* Ba1 Nb2 O6 (C2/m): hybrid DFT (HSE06) calculated band-gap energy 5.00 eV [experiment: Ba1 Nb2 O6 (C2221): band gap = 3.84 eV (powder, diffuse reflectance)]
* BaMn15S16 (R-3m): hybrid DFT (HSE06) calculated band-gap energy 2.58 eV